Calculated properties

Crystal  Space group  Case  Theory  Result  observed
BaSrPd<sub>2</sub>Al<sub>4</sub>  Amm2  -  BEEF-vdW  near-Fermi-level density of states (DOS, window half-width ≈ 0.2 eV) 0.449 states/eV per atom  -
antiperovskite Mn4N  Pm-3m  at 6 GPa  AM05  total magnetic moment per atom 0.31 μ_B/atom  Mn4N (Pm-3m) at ambient pressure: saturation moment per atom 0.228 μB (powder, 77 K, Faraday balance)